DFT results

- AlGaTi2 in Cmmm, No. 65: PET-OMat-S (machine-learned potential) VRH shear modulus G 62.32 GPa, VRH Young's modulus 157.1 GPa, Poisson's ratio (Voigt–Reuss–Hill average) 0.260, polycrystalline longitudinal sound velocity 6.201 km/s, polycrystalline transverse sound velocity 3.530 km/s, ΘD (elastic) 463.8 K
- h-boron nitride in P6_3/mmc, No. 194, (0001) plane strained biaxially by +0.75%: GW (G0W0 from PBE) theoretical electronic band gap 5.00 eV; vs experiment: unstrained BN (hexagonal (h-BN), P63/mmc): band gap 5.8 eV (reflection)
- Ga4AsBi3 in Amm2, on the lattice of Ga4AsSb3: PBE average nearest-neighbor distance 2.579 Å, average nearest-neighbor distance at the 4-coordinate Bi site 2.690 Å
- NaNO2 in Imm2, +2% uniaxial strain along [010]: PBE+D3 theoretical electronic band gap 2.44 eV; vs experiment: unstrained NaNO2 (Imm2): optical gap 3.14 eV (293.15 K, optical absorption edge)
- HfZrC2 in P4/mmm, No. 123: PBEsol volume 12.5 Å³ per atom
- cubic yttrium oxide in Ia-3, No. 206: PBE theoretical direct band gap 4.298 eV; vs experiment: band gap 5.6 eV (approximate)
- WSeTe, 2D sheet, both in-plane lattice constants changed by +1.2%: r2SCAN theoretical direct band gap 1.283 eV
- Pb2ZrTiO6 in R3m: AM05 volume 13.4 Å³ per atom